{"compound": "SbBP2", "space_group": "P3m1", "method": "PBE+D2", "DOS within ~0.4 eV of E_F [states/eV per atom]": 0.220}
{"compound": "HS", "space_group": "P41212", "method": "r2SCAN+rVV10", "average volume per atom [Å3/atom]": 15.7}
{"compound": "NaMgF3", "space_group": "Pnma", "system": "+0.75% biaxial strain in the (001) plane", "lab value": "unstrained NaMgF3 (Pnma): volume = 11.18 Å³/atom (150 K, diffraction)", "method": "DFT (PBEsol)", "average volume per atom [Å3/atom]": 11.4}
{"compound": "GeZrSi2O8", "space_group": "I-4m2", "method": "DFT (PBEsol)", "crystallographic density D_x [g cm⁻³]": 4.712, "⟨d_NN⟩ [Å]": 1.702, "unit-cell edge length a [Å]": 6.394, "lattice parameter c [Å]": 6.000, "average of the 8 shortest interatomic distances from the Ge site [Å]": 2.111}
{"compound": "CsPbBr2I", "space_group": "Amm2", "method": "DFT (PBE)", "harmonic average of the effective mass of holes over crystal directions [m₀]": 0.185}
{"compound": "PdAu", "space_group": "R-3m", "system": "+0.5% biaxial strain in the (0001) plane", "method": "EAM (force field)", "average volume per atom [Å3/atom]": 15.9}
{"compound": "HfMoO5", "space_group": "Pm", "system": "+0.75% biaxial strain in the (001) plane", "method": "PW91", "harmonic average of the effective mass of holes over crystal directions [m₀]": 1.999}
{"compound": "cubic magnesium germanide", "system": "at 1.5 GPa", "lab value": "Mg2Ge (antifluorite, Fm-3m) at ambient pressure: a = 6.385 Å, density = 3.08 g/cm³", "method": "r2SCAN meta-GGA", "unit-cell edge length a [Å]": 6.299, "crystallographic density D_x [g cm⁻³]": 3.222, "⟨d_NN⟩ [Å]": 2.728, "shortest Mg nearest-neighbour distance [Å]": 2.728, "distance from magnesium to the furthest atom in its first coordination sphere [Å]": 2.728, "(V − V_0)/V_0 [%]": -2.545}
{"compound": "NaCl-type scandium monocarbide", "method": "DFT (PBE)", "DOS within ~0.2 eV of E_F [states/eV per atom]": 0.707, "average v_F [10⁵ m/s]": 5.638, "G_H [GPa]": 74.33, "modulus of elasticity (Hill average) [GPa]": 192.2, "second-order elastic constant C11 [GPa]": 302.4, "second-order elastic constant C12 [GPa]": 81.24}
{"compound": "Zn3WN4", "space_group": "Pmc21", "method": "MACE-MPA-0 (machine-learned potential)", "G_H [GPa]": 38.48, "modulus of elasticity (Hill average) [GPa]": 102.2, "maximum phonon frequency at Γ (simulation cell) [1/cm]": 840.6, "ΔE vs. Pmn21 order [meV per atom]": 127.5, "ν_VRH": 0.328, "polycrystalline longitudinal sound velocity [km/s]": 4.628}
{"compound": "GeSi3C4", "space_group": "Cm", "system": "+1.5% shear strain between [001] and [010]", "method": "GFN1-xTB (tight binding)", "calculated minimum direct energy gap [eV]": 3.206}
{"compound": "HgZnSTe", "space_group": "R3m", "method": "DFT-LDA", "average volume per atom [Å3/atom]": 25.3}